{"formula": "α-SnSe", "xc": "r²SCAN+rVV10", "harmonic average of the effective mass of holes over crystal directions [m₀]": 0.316, "median energy of optical excitations [eV]": 3.133, "lab value": "hole mass = 0.2 m_e (orthorhombic Pnma (layered, black-phosphorus-like), Shubnikov-de Haas oscillations)"}
{"formula": "Sr3CaHg4O8", "sg": "Pm", "xc": "r²SCAN", "harmonic average of the effective mass of holes over crystal directions [m₀]": 0.729}
{"formula": "InAl4PSb4", "sg": "I-4", "case": "at 1 gigapascals", "xc": "TASK", "harmonic average of the effective mass of holes over crystal directions [m₀]": 0.276}
{"formula": "Bi3InS2Te4", "sg": "R3m", "xc": "r²SCAN", "harmonic average of the effective mass of holes over crystal directions [m₀]": 0.344}